DFT results

formula, space group, case, lab value, functional, volume [A^3/atom]
monoclinic Ir12Y36O11, "P2/m, no. 10", no spin, -, r2SCAN, 20.8
triclinic Pt3Ge4IrSe4, "P1, no. 1", -, -, r2SCAN+rVV10, 18.2
cubic InTi3B, "Pm-3m, no. 221", -, -, r2SCAN, 16.1
monoclinic In3Cu3O8, "P21/c, no. 14", -, -, r2SCAN, 12.1
cubic Al32B, "Pm-3m, no. 221", no spin, -, r2SCAN, 15.7
hexagonal Ti5Si3C, "P63/mcm, no. 193", -, -, r2SCAN, 13.8
orthorhombic GaZnON, "Pmc21, no. 26", -, -, HSE06, 11.8
Hf2GeSb3, P-4m2, -, -, r2SCAN, 22.3
tetragonal ThPbN, "P4/nmm, no. 129", -, -, HSE06, 23.7
monoclinic Zn2Cd2TeSe3, "C2, no. 5", -, -, r2SCAN+rVV10, 26.6
ZrCu2P2, P-3m1, -, -, PBEsol, 15.0
V4SiSe4S4, I-4m2, -, -, r2SCAN+rVV10, 18.9
rhombohedral Co3MnSi4, "R3, no. 146", -, -, r2SCAN, 10.8
orthorhombic Au3Zr, "Pmmn, no. 59", -, -, r2SCAN, 18.3
monoclinic Zr7PdGe8O32, "C2, no. 5", -, -, r2SCAN, 10.5
cubic Zn3Ni20B6, "Fm-3m, no. 225", -, volume 10.14 Å³/atom (diffraction), r2SCAN, 9.7
tetragonal Ni4ZrAs2, "P42/mnm, no. 136", -, -, r2SCAN, 13.2
tetragonal Re3U2Si5, "P4/mnc, no. 128", -, -, r2SCAN, 16.5
rhombohedral SmNaTe2, "R-3m, no. 166", -, -, r2SCAN, 32.8
orthorhombic ThSmPo6, "Amm2, no. 38", -, -, r2SCAN+D4, 34.7
orthorhombic Nb2LuB4, "Immm, no. 71", -, -, r2SCAN, 11.2
rhombohedral BiAs3Te6, "R3m, no. 160", -, -, HSE06+D3, 27.5
orthorhombic Zn3Cu2Sr, "Cmcm, no. 63", -, -, r2SCAN, 17.6
tetragonal CuTbOS, "P4/nmm, no. 129", -, -, r2SCAN, 15.2
Y3ZrO6, R-3, -, -, r2SCAN+rVV10, 14.4
anti-K2NiF4-type Ca4As2O, -, -, -, r2SCAN, 22.6
Pd3Se4, R-3m, -, -, vdW-DF-cx, 19.1
monoclinic Bi2Pd3Ca, "C2/m, no. 12", -, -, r2SCAN, 21.9
hexagonal niobium(IV) telluride, "P63/mmc, no. 194", -, NbTe2 (C2/m): volume 26.20 Å³/atom (diffraction), r2SCAN+D4, 28.3
orthorhombic Gd2RaO4, "Pnma, no. 62", -, -, r2SCAN, 16.7
trigonal CdHg2Se2S, "P3m1, no. 156", -, -, r2SCAN+rVV10, 27.6
calcite-type indium(III) borate, -, -, "volume 10.36 Å³/atom (296 K, diffraction)", r2SCAN+rVV10, 10.4